Simulation summary

| Crystal | Symmetry | Method | Remark | Result | experiment |
|---|---|---|---|---|---|
| SnGaCo4MnCr | No. 123 | r2SCAN meta-GGA | the magnetic order is undecided | largest atomic magnetic moment 3.39 Bohr magnetons; magnetization 1.01 T; modulus of the electron spin polarization P(EF) 14 %; energy change from FM to the most stable non-FM ordering 2 meV per magnetic atom | - |
| CrGa5Mn4Li5Te15 | No. 8 | r2SCAN meta-GGA | the magnetic order is undecided | largest atomic magnetic moment 4.36 Bohr magnetons; magnetization 0.05 T; energy change from FM to the most stable non-FM ordering -38 meV per magnetic atom | - |
| W2CrLi2O8 | No. 2 | r2SCAN+U | the magnetic order is undecided | largest atomic magnetic moment 2.49 Bohr magnetons; magnetization 0.34 T; energy change from FM to the most stable non-FM ordering 0.0 meV per magnetic atom | - |
| MgTi2WN4 | P63/mmc | r2SCAN meta-GGA | - | largest atomic magnetic moment 0.46 Bohr magnetons; magnetization 0.00 T; modulus of the electron spin polarization P(EF) 0.00 %; energy change from FM to the most stable non-FM ordering -11 meV per magnetic atom | - |
| TiFe2MnO6 | No. 146 | r2SCAN+U | - | largest atomic magnetic moment 4.10 Bohr magnetons; energy change from FM to the most stable non-FM ordering -142 meV per magnetic atom | - |
| CdCo4Sc | No. 216 | r2SCAN meta-GGA | - | largest atomic magnetic moment 1.80 Bohr magnetons; magnetization 0.85 T; modulus of the electron spin polarization P(EF) 50 %; energy change from FM to the most stable non-FM ordering 69 meV per magnetic atom | - |
| Ba3P | No. 193 | r2SCAN+rVV10 | the magnetic order is undecided | largest atomic magnetic moment 0.05 Bohr magnetons; magnetization 0.04 T; modulus of the electron spin polarization P(EF) 10 % | - |
| MoRbBr4 | No. 14 | r2SCAN meta-GGA | - | largest atomic magnetic moment 2.14 Bohr magnetons; magnetization 0.00 T; energy change from FM to the most stable non-FM ordering -5 meV per magnetic atom | - |
| VNb2Ge2 | No. 127 | r2SCAN meta-GGA | - | largest atomic magnetic moment 1.19 Bohr magnetons; magnetization 0.13 T; modulus of the electron spin polarization P(EF) 36 %; energy change from FM to the most stable non-FM ordering 43 meV per magnetic atom | - |
| Li3Ti5O8 | C2 | r2SCAN meta-GGA | - | largest atomic magnetic moment 0.34 Bohr magnetons; magnetization 0.00 T; modulus of the electron spin polarization P(EF) 0.00 % | - |
| Ti2MnO5 | No. 15 | r2SCAN meta-GGA | - | largest atomic magnetic moment 4.07 Bohr magnetons; magnetization 0.00 T; energy change from FM to the most stable non-FM ordering -22 meV per magnetic atom | - |
| Fe14MnTi6Si7 | No. 146 | r2SCAN meta-GGA | the magnetic order is undecided | largest atomic magnetic moment 2.71 Bohr magnetons; magnetization 0.11 T; modulus of the electron spin polarization P(EF) 100 %; energy change from FM to the most stable non-FM ordering 0.0 meV per magnetic atom | - |
| SnInNb6 | No. 200 | r2SCAN meta-GGA | the magnetic order is undecided | largest atomic magnetic moment 0.10 Bohr magnetons; magnetization 0.09 T; modulus of the electron spin polarization P(EF) 6 %; energy change from FM to the most stable non-FM ordering 1 meV per magnetic atom | - |
| NiGe2O5 | No. 146 | r2SCAN+U | - | largest atomic magnetic moment 1.70 Bohr magnetons; magnetization 0.00 T; energy change from FM to the most stable non-FM ordering -10.9 meV per magnetic atom | - |
| WIr2TiRb2O12 | No. 8 | r2SCAN meta-GGA | - | largest atomic magnetic moment 0.95 Bohr magnetons; magnetization 0.00 T; energy change from FM to the most stable non-FM ordering -30 meV per magnetic atom | - |
| LuTe | No. 187 | r2SCAN+rVV10 | the magnetic order is undecided | largest atomic magnetic moment 0.28 Bohr magnetons; magnetization 0.17 T; modulus of the electron spin polarization P(EF) 31 %; energy change from FM to the most stable non-FM ordering 0.0 meV per magnetic atom | - |
| NbTi2O6 | No. 141 | r2SCAN meta-GGA | - | largest atomic magnetic moment 0.20 Bohr magnetons; magnetization 0.00 T; modulus of the electron spin polarization P(EF) 0.00 %; energy change from FM to the most stable non-FM ordering -8 meV per magnetic atom | - |
| Na3CaFe2P3O12 | No. 15 | r2SCAN+U | - | largest atomic magnetic moment 3.44 Bohr magnetons; magnetization 0.00 T; energy change from FM to the most stable non-FM ordering -2 meV per magnetic atom | - |
| hexagonal Mn5Si3 | No. 193 | r2SCAN meta-GGA | - | largest atomic magnetic moment 3.25 Bohr magnetons; magnetization 1.62 T; modulus of the electron spin polarization P(EF) 8 %; energy change from FM to the most stable non-FM ordering 88 meV per magnetic atom | ordered moment 2.3 μB (for Mn, the largest of the sites' moments) |
| Ca2Ba | No. 139 | r2SCAN meta-GGA | - | largest atomic magnetic moment 0.09 Bohr magnetons; magnetization 0.00 T; modulus of the electron spin polarization P(EF) 0.00 %; energy change from FM to the most stable non-FM ordering -13 meV per magnetic atom | - |
| KBaFeWO5F | C2 | r2SCAN+U | - | largest atomic magnetic moment 3.43 Bohr magnetons; magnetization 0.00 T; energy change from FM to the most stable non-FM ordering -5 meV per magnetic atom | - |
| NbGeSiP4 | No. 160 | r2SCAN+D4 | the magnetic order is undecided | largest atomic magnetic moment 0.32 Bohr magnetons; magnetization 0.05 T; modulus of the electron spin polarization P(EF) 41 %; energy change from FM to the most stable non-FM ordering 2.3 meV per magnetic atom | - |
| WBaO3 | No. 221 | r2SCAN+rVV10 | - | largest atomic magnetic moment 0.57 Bohr magnetons; magnetization 0.00 T; modulus of the electron spin polarization P(EF) 0.00 %; energy change from FM to the most stable non-FM ordering -15 meV per magnetic atom | - |
| Ni11V2O16 | Cm | r2SCAN+U | the magnetic order is undecided | largest atomic magnetic moment 1.66 Bohr magnetons; magnetization 0.33 T; energy change from FM to the most stable non-FM ordering -70 meV per magnetic atom | - |